First-principles data

| compound | symmetry | case | method | result | observed |
|---|---|---|---|---|---|
| WMo4 | C2/m, no. 12 | - | MACE-MPA-0 (machine-learned potential) | energy of formation 0.00 eV per atom | - |
| hexagonal TaSi2 | - | (0001) slab, 4.4 Å film | DFT (PBE) | computed band gap 0.00 eV | bulk TaSi2 (P6422): band gap 0 eV (a metal, no gap) |